Simulation summary

Within PET-MAD-S 1.6 (machine-learned potential), Ba4Hf3Se10 [I4/mmm] is found to have a bulk modulus of 56 GPa.
YRu4Pb6 [I-42m] was studied in DFT (PBEsol), where its density of states within about 0.4 eV of the Fermi level equals 0.702 states/eV per atom.
MnB4 [Pnnm] (-0.75% strain applied along the [001] axis) was studied in PBEsol+DMFT, where its largest lasting moment of a d shell in the paramagnet equals 0.423 μB, its largest instantaneous moment of a d shell equals 1.787 μB and its mass enhancement of the quasiparticles equals 1.773.
Cu4AlGa2BS8 [C2] (-1% biaxial strain in the (001) plane) was studied in DFT (PBEsol), where its energy relative to the unstrained cell equals 1.962 meV/atom and its mean in-plane stress, positive in tension equals -1.780 GPa.
Measurements on C4H4GaI3N2 (P-1) find a volume of 19.56 Å³/atom (123 K, diffraction). Within r²SCAN+rVV10, C4H4GaI3N2 [P-1] is found to have a volume of 19.1 Å³ per atom.
Zr3Ta3Si4 [Amm2] was studied in LAK, where its density of states within about 0.2 eV of the Fermi level equals 0.282 states/eV per atom.
Within mBJ, RbCuMnTe2 [I-4m2] is found to have a largest spin moment on one atom of 4.158 μB.
Within PET-OMat-S+D3(BJ) (machine-learned potential), SrPtBr6 [R-3m] is found to have a lowest optical phonon at the zone centre (negative if imaginary) of -50.10 cm⁻¹.